DFT results

Task: estimate the r2SCAN+D3(BJ)-ATM result for Zr8N3O2(110) surface in C2/m, no. 12 (d_slab = 11.0 Å).
Answer: density of states within about 0.2 eV of the Fermi level 0.587 states/eV per atom

Q: What does r2SCAN give for a neutral F vacancy in AgNiSO4F in P-1 (32-atom cell, from the pure elements)?
A: The formation energy is 4.95 eV.

Task: estimate the r2SCAN result for WGeSi in Fmm2, no. 42.
Answer: lattice constant a 4.625 Å, lattice constant b 13.88 Å, lattice constant c 7.980 Å, density 11.07 g/cm³, mean distance to the nearest neighbour 2.612 Å and mean distance from W to its 10 nearest neighbours 2.662 Å

Task: estimate the vdW-DF-C09 result for a two-dimensional structure of V3CrSe8 in R-3m, no. 166 (1-layer) (remark: doubtful: it includes the strain energy of another functional's geometry).
Answer: formation energy -0.53 eV per atom

Task: estimate the EAM (force field) result for Pt3Pd7 in C2/m, no. 12.
Answer: lowest optical phonon at the zone centre (negative if imaginary) 68.55 cm⁻¹

Q: What does r2SCAN give for the (100) surface of Au3AgSn2 in Cmcm (12.0 Å film)?
A: The work function is 4.30 eV.

Q: What does PBEsol give for Ti3Co2Al3 in P-62m, no. 189?
A: The elastic constant C33 is 219.7 GPa, the elastic constant C44 is 85.18 GPa, the Poisson's ratio (Hill average) is 0.271, the longitudinal speed of sound in a polycrystal is 7.142 km/s, the transverse speed of sound in a polycrystal is 4.002 km/s and the elastic Debye temperature is 546.5 K.

Task: estimate the PBEsol result for Y8IrZn2(100) surface in C2/m, no. 12 (d_slab = 8.4 Å).
Answer: work function 3.32 eV

Task: estimate the r2SCAN result for the point defect Si_Au⁰ (8-fold site) in CaAu6Si2 in P4/mmm, no. 123 (36-atom supercell).
Answer: density of states within about 0.4 eV of the Fermi level 0.292 states/eV per atom

Q: What does HISS give for the (110) surface plane of namansilite (NaMnSi2O6) (d_slab = 12.6 Å)?
A: The electron affinity is 4.43 eV.

Q: What does r2SCAN+rVV10 give for the point defect N_i⁰ in Pt2Pd3Cu in P4/mmm, no. 123 (54-atom supercell)?
A: The density of states within about 0.4 eV of the Fermi level is 1.168 states/eV per atom.

Q: What does r2SCAN give for the point defect v_Au⁰ in a sheet of AuInTe2 (32-atom supercell)?
A: The net spin moment of the cell is 1 μB and the largest spin moment on one atom is 0.301 μB.

Task: estimate the PBEsol result for Rh2NiGe in Fm-3m, no. 225.
Answer: density of states within about 0.4 eV of the Fermi level 1.143 states/eV per atom, spin polarisation near the Fermi level -37.09 % and largest spin moment on one atom 0.539 μB

Q: What does r2SCAN give for ScZr3N4 in Pm-3m, no. 221?
A: The density of states within about 0.4 eV of the Fermi level is 0.300 states/eV per atom.

Q: What does HISS give for Ba2BiNbO6 in C2/m?
A: The calculated smallest direct gap is 3.668 eV.
In the lab, Ba2BiNbO6 (double perovskite, R-3) shows a smallest direct gap of 3.24 eV (film, UV-vis transmission and reflection).

Q: What does HSEsol give for a (001) film of TiTa2W8 (about 14 Å thick (on the ordered crystal's own axes), with Nb for the outermost W)?
A: The work function is 3.79 eV.

Task: estimate the HSE06 result for the point defect Ir_Si in C54 titanium disilicide (sublattice concentration 1/24).
Answer: density of states within about 0.4 eV of the Fermi level 0.305 states/eV per atom

Q: What does HSEsol give for Y5AuTe4(001) surface in I4/m, no. 87 (d_slab = 12.1 Å) (remark: doubtful: it includes the strain energy of another functional's geometry)?
A: The surface energy is 0.61 J/m².

Q: What does rVV10 give for MnGeCl4 in C2/m, no. 12?
A: The volume is 24.4 Å³ per atom.

Task: estimate the HSE06 result for In5P2As3 in I-4m2.
Answer: volume 27.3 Å³ per atom

Q: What does PBEsol give for the point defect Si_Ni⁰ in Sr2NiSi3 in Pmm2, no. 25 (24-atom supercell, referenced to the pure elements)?
A: The formation energy is 0.40 eV.

Q: What does HSE06 give for the point defect v_Se⁰ (6-fold site) in SrCaMnSe3 in Cmcm, no. 63 (36-atom supercell) (remark: not the ground state)?
A: The calculated widest gap near the Fermi level is 1.418 eV, the calculated gap between filled and empty levels is 1.418 eV, the net spin moment of the cell is 30 μB and the largest spin moment on one atom is 4.513 μB.

Q: What does rMS-RPBEl give for a neutral Mg vacancy in MgLaCuZn in F-43m (32-atom cell)?
A: The density of states within about 0.4 eV of the Fermi level is 0.528 states/eV per atom.

Task: estimate the r2SCAN result for ZrNiSi(11-20) surface in P63mc, no. 186 (d_slab = 8.0 Å) (remark: doubtful: it includes the strain energy of another functional's geometry).
Answer: surface energy 2.40 J/m²

Task: estimate the r2SCAN+SOC result for the point defect P_As in YPdAs in P4/nmm, no. 129 (sublattice concentration 1/8).
Answer: density of states within about 0.4 eV of the Fermi level 0.106 states/eV per atom

Q: What does PBEsol give for Ge4Si(001) surface in I41/amd, no. 141 (14.0 Å film with H-terminated surfaces)?
A: The surface energy relative to the bulk and H2 molecules is 0.570 J/m².

Q: What does r2SCAN+D3(BJ)-ATM give for Ca2ZrO4 in Pbam, no. 55?
A: The calculated smallest direct gap is 4.377 eV.

Task: estimate the PBEsol result for AgSn5Sb4 in I4/mmm.
Answer: formation energy 0.02 eV per atom

Q: What does N12 give for the point defect Zr_Ti (14-fold site) in Ti3SiC in Cmcm, no. 63 (sublattice concentration 1/18)?
A: The density of states within about 0.4 eV of the Fermi level is 0.633 states/eV per atom.

Task: estimate the LAK result for the point defect v_N⁰ (next to 3 Ta and 3 W) in TaW2CN2 in P3m1, no. 156 (24-atom supercell).
Answer: density of states within about 0.4 eV of the Fermi level 0.271 states/eV per atom

Task: estimate the PBEsol result for the point defect v_H⁰ (site 1 of 2) in beta-rubidium silanide (30-atom supercell, referenced to the pure elements).
Answer: formation energy 1.23 eV

Q: What does r2SCAN give for Cd3Se2Te in Cc, no. 9?
A: The volume is 30.9 Å³ per atom.